Compound & Space group & System & Functional & Remark & Electron affinity [eV] & experiment \\
\hline
3R-MoSSe & R3m & sheet, 1 layer & LDA & doubtful & 4.63 & - \\
α-SnSe & Pnma & 2D slab, thickness of 4 layers & HSE06@PBE & doubtful: the step to a band edge, which was taken from another method's bands, may not hold here & 3.44 & SnSe (orthorhombic (GeS-type, Pnma)): electron affinity = 4.03 eV ((100) face, photoemission plus optical absorption) \\